Computed values

- triclinic Rb₄B₉S₉ (P-1, no. 2): r2SCAN formation energy -0.88 eV per atom
- fergusonite LaNbO₄ (C2/c, no. 15): r2SCAN formation energy -3.42 eV per atom
- Cu3AsS4 (I-42m): r2SCAN formation energy -0.28 eV per atom [expt.: Cu3AsS4 (Pmn21): formation enthalpy -172.2 kJ/mol (powder, 298 K, EMF)]
- V3O5F3 (Cc): r2SCAN+U formation energy -2.59 eV per atom
- monoclinic InVI₄ (C2/m, no. 12): r2SCAN+U+rVV10 formation energy -0.63 eV per atom
- Sn₀.₈₈₉Ge₀.₁₁₁ (Fd-3m, no. 227), randomly mixed alloy: r2SCAN formation energy 0.02 eV per atom
- rhombohedral InGeTe (R-3m, no. 166): r2SCAN+rVV10 formation energy -0.25 eV per atom
- Mo₀.₇₅W₀.₂₅B (I4₁/amd, no. 141), randomly mixed alloy: r2SCAN formation energy -0.49 eV per atom
- LaLu0.625Sc0.375O3 (Pnma), random alloy: r2SCAN formation energy -3.79 eV per atom
- tetragonal LaPS₄ (I4₁/acd, no. 142): r2SCAN+rVV10 formation energy -1.33 eV per atom
- rhombohedral CoGeTe₃ (R-3, no. 148): r2SCAN+rVV10 formation energy -0.10 eV per atom
- bismite (Bi₂O₃): r2SCAN formation energy -1.28 eV per atom [expt.: formation enthalpy -574 kJ/mol (monoclinic, 298 K)]